titania (TiO2) (Pbcn, no. 60), with the lattice vectors of GeO2 by r2SCAN meta-GGA → computed bandgap 3.13 eV; vs measured: TiO2 (Pbcn): band gap 3.18 eV (powder, nanostructure, valence-loss EELS and UV-VIS diffuse reflectance)
Y3In5N8 (Cmm2) by HSE06@PBE → computed lowest direct bandgap 2.075 eV
Sn3SiO8 (Cmmm) by MACE-MPA-0 (machine-learned potential) → average volume per atom 11.3 Å3/atom
HfTa2C3 (I4/mmm, no. 139), with the lattice vectors of Ta2NbC3 by DFT-LDA → mean density of states in a window of roughly ±0.2 eV centred on EF 0.281 states/eV per atom
Sn4S5Se3 (P3m1), +2% biaxial strain in the (0001) plane by PBE+D3(BJ) → average volume per atom 24.2 Å3/atom
layered LiCoO2 (R-3m), -1% biaxial strain in the (11-20) plane by BLYP → lowest optical-branch frequency at the BZ center (negative for an imaginary mode) 217.3 1/cm
Zn2Mg2S3Se (P3m1, no. 156) by PBEsol0 → computed bandgap 3.60 eV
6H-silicon carbide (P6_3mc, no. 186), +1.5% (0001) biaxial strain by GFN1-xTB (tight binding) → effective mass of electrons 0.62 mₑ; vs measured: unstrained SiC (6H, P63mc): electron mass 0.69 m_e
In4Cu (I4/mmm, no. 139), +2% [001] uniaxial strain by GGA-PBE → mean density of states in a window of roughly ±0.2 eV centred on EF 0.415 states/eV per atom, uniaxial normal stress (compression negative) 0.261 GPa
FeMn3La4Si4 (I-42m, no. 121) by PW91 → net spin moment 0.43 Bohr magnetons per atom
Pt8SiGe3 (P-6m2) by GGA-PBEsol → mean density of states in a window of roughly ±0.4 eV centred on EF 0.469 states/eV per atom
PbZrSr2O6 (P4mm, no. 99), with the lattice vectors of Sr2ZrTiO6 by r²SCAN+rVV10 (remark: doubtful) → harmonic mean of the directional hole effective masses 0.587 mₑ